Calculated properties

DFT-r2SCAN gives CuGaRhTa (space group F-43m, #216) a formation energy per atom of -0.4 eV/atom.

DFT-r2SCAN gives AgAlAu (space group I4mm, #107) an interband contribution to ε2 at 3 eV of 11 and an interband contribution to ε2 at 5 eV of 3.9.

DFT-r2SCAN predicts that Sr₅Zn (space group C2/m, #12) has a formation energy per atom of 0.0 eV/atom.

DFT-r2SCAN gives Ba2Sr8Mg (space group P4/mmm) a Ba 5p PDOS per atom integrated over occupied states of 6.0 and a normalized first moment of the occupied Ba 5p projected density of states about EF of -14.65 eV.

DFT-r2SCAN predicts that Tl-2212 (Ba₂CaCu₂O₈Tl₂) has a volume of 15 Å³/atom. Experimentally, it has a volume of 14.52 Å³/atom (diffraction).

DFT-r2SCAN gives Bi₂K₃O₁₂V₃ (space group C2/c, #15) a calculated direct band gap of 3.24 eV and a bandgap calculated with spin–orbit coupling (SOC) of 2.98 eV.

DFT-r2SCAN predicts that CoIr (space group Pnma, #62) has a bulk modulus B0 of 268 GPa.

DFT-r2SCAN predicts that BiF₆Rb (space group R-3, #148) has an electron DOS effective mass of 1.2 m₀, an effective density of states in the conduction band at 300 K of 3.4e+19 cm^-3, an effective mass of a hole (m*h) of 17 m₀, a DOS effective mass m*_DOS (holes) of 37 m₀, a valence-band effective DOS at 300 K of 5.6e+21 cm^-3 and an energy spacing of the two uppermost valence bands of 0.00 eV.

DFT-r2SCAN predicts that Ir2PdZn6 (space group P-31m) has a free-carrier plasma frequency of 5.14 eV, a square root of the mean-square Fermi velocity of 7.24 ×10⁵ m/s, an interconnect figure of merit ρλ of 14.0 ×10⁻¹⁶ Ω m², a lowest Drude plasma frequency of 5.11 eV, a maximum plasma frequency of 5.16 eV and a ρλ product along the best axis of 12.2 ×10⁻¹⁶ Ω m².

DFT-r2SCAN predicts that NbRh₂Zr₃ (space group P4/mmm, #123) has an average partial charge on zirconium by Bader partitioning of 1.28 e, an average partial charge on niobium by Bader partitioning of -0.67 e and an average partial charge on rhodium by Bader partitioning of -1.58 e.

DFT-r2SCAN gives C₂SSe₂Y₆ (space group C2/m, #12) a reflection dip wavelength λ_dip of 700 nm and a reflectivity at the dip wavelength of 26 %.

r2SCAN+U gives F₇NiRb₃ (space group P4/mbm, #127) an average partial charge on rubidium by Bader partitioning of 0.92 e, an average partial charge on nickel by Bader partitioning of 1.88 e and an average partial charge on fluorine by Bader partitioning of -0.66 e.

DFT-r2SCAN predicts that YAu6Zn6 (space group Immm) has an ε′(633 nm) of -14 and an imaginary part of the dielectric constant at a wavelength of 633 nm of 18.

DFT-r2SCAN gives CeCo₉Si₄ (space group I4/mcm, #140) a Si 3p PDOS per atom integrated over occupied states of 3.1 and a normalized first moment of the occupied Si 3p projected density of states about EF of -4.39 eV.

r2SCAN+rVV10 gives CrS₈Zr₃ (space group R-3m, #166) a Cr 3d PDOS per atom integrated over occupied states of 4.7, a normalized first moment of the occupied Cr 3d projected density of states about EF of -1.90 eV, a Zr 4d PDOS per atom integrated over occupied states of 2.6, a S 3p PDOS per atom integrated over occupied states of 4.5 and a normalized first moment of the occupied S 3p projected density of states about EF of -2.22 eV.

r2SCAN+U+rVV10 shifted to the HSE06 gap predicts that F₆H₂Mn (space group C2/c, #15) has a refractive index in the long-wavelength limit of 1.57, a high-frequency dielectric constant of 2.46, an index of refraction at 589 nm of 1.59, a static electronic birefringence of 0.087, a refractive-index anisotropy at 589 nm of 0.093 and a V-number of 33.